* hexagonal N2 W1 Zn1 (P6<sub>3</sub>/mmc, #194): DFT (LDA) (remark: doubtful: the gap is so narrow that the bands may be inverted) CBM effective mass 0.44 m0
* tetragonal Cl5 Na2 Ni1 (I4mm, #107): DFT-PBEsol (remark: doubtful: it relaxed to a cell whose proportions differ from the given one's by over 8%) ΔH<sub>f</sub> -1.13 eV atom⁻¹
* rhombohedral Co2 Ni2 Ru1 Si10 (R3m, #160), pressure: 3 GPa: DFT-r2SCAN ΔV/V<sub>0</sub> -1.550 %
* cubic Cd2 Eu3 Ho5 Rh2 (F-43m, #216): PBE+U ΔH<sub>f</sub> -0.34 eV atom⁻¹
* monoclinic Co3 Ge4 Zr1 (Pm, #6): optPBE-vdW (remark: doubtful: it includes the strain energy of another functional's geometry) ΔH<sub>f</sub> -0.21 eV atom⁻¹
* rhombohedral Cl6 Ga1 Ru1 (R-3, #148): DFT-r2SCAN isotropic shear modulus μ (Hill approximation) 30.00 GPa, Hill-averaged Young's modulus 73.74 GPa, C<sub>11</sub> 74.51 GPa, C<sub>12</sub> 18.24 GPa, C<sub>13</sub> 33.34 GPa, C<sub>33</sub> 99.18 GPa
* tetragonal Hf2 Mo1 Pt1 (P4/mmm, #123): DFT-HSE06 incompressibility 181 GPa
* β-CuCNS (R3m, #160), biaxially strained by -3% in the (10-10) plane: PET-OMat-S (machine-learned potential) total energy per atom referenced to zero strain 13.13 meV atom⁻¹, mean in-plane stress (negative in compression) -4.010 GPa
* In3GaTe4 (Pmmm), -2.4% uniaxial strain along [010]: PBEsol+D3(BJ) calculated energy gap 0.00 eV
* tetragonal Li<sub>3</sub>PSe<sub>4</sub> (lithium tetraselenophosphate) (I-42m, #121): DFT-PBEsol (remark: without LO-TO splitting) ω<sub>max</sub>(Γ) 423 1/cm
* hexagonal close-packed elemental lithium: MEAM (force field) V/N 21.3 A^3/atom [experiment: volume = 21.34 Å³/atom (78 K, diffraction)]
* monoclinic SiSe<sub>2</sub> (silicon(IV) selenide) (C2/c, #15): DFT-HSE06 ρ 3.964 g/cm3, average nearest-neighbor distance 2.275 Å, unit-cell parameter a 9.249 Å, unit cell dimension b 16.48 Å, lattice parameter c 9.339 Å, conventional unit cell angle β 118.8 ° [experiment: SiSe2 (phase not stated): density = 3.665 g/cm³]
* hexagonal Re1 S8 Ta3 (P-6m2, #187), biaxially strained by +1.5% in the (0001) plane: r2SCAN+D3(BJ) density of electronic states g(E) within roughly 0.4 eV on either side of the Fermi level 0.579 states/eV per atom, total energy per atom referenced to zero strain 7.132 meV atom⁻¹, mean in-plane stress (negative in compression) 4.045 GPa
* tetragonal Ga1 Ni4 Sb1 Sn2 (I4/mmm, #139): HISS calculated energy gap 0.00 eV
* cubic Fe1 In1 Sc3 (Pm-3m, #221): PBEsol+SOC density of electronic states g(E) within roughly 0.2 eV on either side of the Fermi level 0.852 states/eV per atom
* monoclinic Mn6 S4 Se1 Te1 (Cm, #8): PET-OMat-S (machine-learned potential) (remark: not the ground state) incompressibility 41 GPa